PBE gives Cu3Au-type Ni3Mn a cell volume per atom of 11.3 Å³ per atom. When Ni3Mn (Pm-3m) is measured, the volume is 11.60 Å³/atom (diffraction).
PBEsol predicts that an isolated sheet of NbS2 has a lattice parameter a of 3.299 Å and a geometric thickness (center to center of the outermost atoms) of 3.115 Å.